PBEsol predicts that TiO2 (titanium dioxide) in Pnma has an energy relative to the rutile phase of 34.78 meV per atom.
PBE gives TeN2 in P63/mmc (on the lattice of WN2) an electronic density of states near the Fermi level (within about 0.2 eV) of 0.314 states/eV per atom.
PBEsol gives Mg2CdZnTe4 in P3m1 (P3m1 order with 10% unlike pairs) an E_f of -0.59 eV atom⁻¹.
r2SCAN gives 2H-aluminum phosphide (remark: without LO-TO splitting) a highest phonon wavenumber at q = 0 (without LO–TO splitting) of 438 1/cm.
GFN1-xTB (tight binding) predicts that Ga2Al3P3As2 in Cm (-4.5% biaxial strain in the (100) plane) has an E(ε) − E(0) of 38.82 meV per atom and a mean biaxial stress (tension positive) of -6.535 GPa.
PBE+SOC gives LiIn in Pm-3m (remark: doubtful) an electronic density of states near the Fermi level (within about 0.2 eV) of 0.314 states/eV per atom.
r2SCAN+D3(BJ) predicts that In2Ga2Se3Te in P3m1 has an E_f of -0.58 eV atom⁻¹.
HSE06@PBE predicts that InGa3Al2N6 in P3m1 (+2.4% biaxial strain in the (0001) plane, other dimensions held) has a calculated lowest direct bandgap of 1.906 eV.
When GdN (Fm-3m) is measured, the saturation moment per atom is 3.3 μB (0 K). PBE gives rock-salt gadolinium nitride a magnetization M of 3.50 μ_B/atom.
LDA predicts that InGaSb2 in P3m1 (-3% biaxial strain in the (10-10) plane, other dimensions held) has an E(ε) − E(0) of 22.54 meV per atom and a mean biaxial stress (tension positive) of -4.190 GPa.
PET-OMAD-S (machine-learned potential) gives AuAg4 in R-3m (remark: without LO-TO splitting) a highest phonon wavenumber at q = 0 (without LO–TO splitting) of 172 1/cm.
PBEsol gives TaNbCo6 in P4/mmm (+0.8% biaxial strain in the (001) plane) an electronic density of states near the Fermi level (within about 0.2 eV) of 1.005 states/eV per atom, an E(ε) − E(0) of 1.895 meV per atom and a mean biaxial stress (tension positive) of 3.321 GPa.
Experimentally, In2O3 (R-3c) has a volume of 12.61 Å³/atom (diffraction). PET-MAD-S 1.6+D3(BJ) (machine-learned potential) predicts that In2O3 in C2/m has a volume per atom of 13.1 Å³/atom.
MACE-MPA-0+D3(BJ) (machine-learned potential) predicts that GeTeO4 in Cmmm has a volume per atom of 12.0 Å³/atom.
When WSe2 (P63/mmc) is measured, the band gap is 1.2 eV (2H). LDA gives 2H-tungsten diselenide a calculated Eg of 0.81 eV.
MACE-MPA-0 (machine-learned potential) predicts that Ca2ScBiO6 in P4/mmm (remark: without LO-TO splitting) has a highest phonon wavenumber at q = 0 (without LO–TO splitting) of 695 1/cm.
PBE predicts that Na2Li2OS in R-3m (remark: doubtful; without LO-TO splitting) has a highest phonon wavenumber at q = 0 (without LO–TO splitting) of 420 1/cm.
PBE predicts that Y5Si3H in P63/mcm has an electronic density of states near the Fermi level (within about 0.4 eV) of 0.548 states/eV per atom.
LDA predicts that MnZnTe2 in Cm (+0.75% biaxial strain in the (010) plane) has a magnetization M of 0.00 μ_B/atom.
Stillinger-Weber (force field) predicts that Cd2SSe in P3m1 (at 0.5 GPa) has a volume per atom of 26.0 Å³/atom.
rVV10 gives GeBi2S2Te2 in R3m (at 0.5 GPa) an a of 4.190 Å, a c-axis lattice parameter of 39.54 Å, a calculated density of 6.711 g/cc, a ⟨dNN⟩ of 2.889 Å, a shortest Te–neighbor distance in the first coordination shell of 3.122 Å and a longest Te–X distance (X = first-shell neighbor) of 3.179 Å.
SevenNet-l3i5 (machine-learned potential) predicts that Mn3AlC in Pm-3m has a lowest optical phonon frequency at Γ (imaginary shown as negative) of 137.9 1/cm.
PET-OMat-S+D3(BJ) (machine-learned potential) gives MgZnO2 in Pmc21 (+2% uniaxial strain along [100]) a lowest optical phonon frequency at Γ (imaginary shown as negative) of 100.1 1/cm.
PBE gives Ti3CoPd2Ge3 in Amm2 an E_f of -0.64 eV atom⁻¹.
PBE0 gives ScBiO2Te in I4mm a calculated lowest direct bandgap of 3.080 eV.
Measurements on AgCl (Fm-3m) find a highest zone-centre phonon of 119 cm⁻¹ (25 K, far-infrared reflection). PBEsol predicts that AgCl (silver chloride) in P63mc (remark: without LO-TO splitting) has a highest phonon wavenumber at q = 0 (without LO–TO splitting) of 211 1/cm.
PBE predicts that Na3HF2 in C2/m (-1.6% uniaxial strain along [100]) has a volume per atom of 13.1 Å³/atom.
vdW-DF-C09 predicts that β-silicon nitride (started as P63/m) has a total energy with respect to the I-43d structure of -53.65 meV per atom.
PBE gives a two-dimensional crystal of Re2Se3S (-0.75% biaxial strain in its plane) (remark: doubtful) an E_vac − E_VBM of 5.19 eV.
B3LYP gives K4ZnP2 in R-3m (+4.5% biaxial strain in the (0001) plane, other dimensions held) a calculated Eg of 1.89 eV.
In the lab, Cu2NiSn (alloy, Fm-3m) shows a formation enthalpy of -56.39 kJ/mol (298 K, tin solution drop calorimetry). r2SCAN gives Cu2NiSn in Pm (remark: doubtful: it includes the strain energy of another functional's geometry) an E_f of -0.03 eV atom⁻¹.
PBEsol predicts that β-manganese dioxide in P42/mnm (-0.5% biaxial strain in the (100) plane) has a magnetization M of 0.00 μ_B/atom.